Computed values

1. Li2CaZrO4 [No. 164]: PBE+D3(BJ) mean atomic volume 13.0 Å³ per atom
2. Sc3In2N5 [I4/mmm], +2% biaxial strain in the (001) plane: MACE-MPA-0+D3(BJ) (machine-learned potential) mean atomic volume 12.1 Å³ per atom
3. ordered Ga0.75Al0.25P0.75As0.25 [No. 160], (0001) plane strained biaxially by +2%: GGA-PBEsol mean atomic volume 21.4 Å³ per atom
4. R8 germanium: r2SCAN meta-GGA mean atomic volume 20.8 Å³ per atom [experiment: Ge (Fd-3m): volume = 22.63 Å³/atom (diffraction)]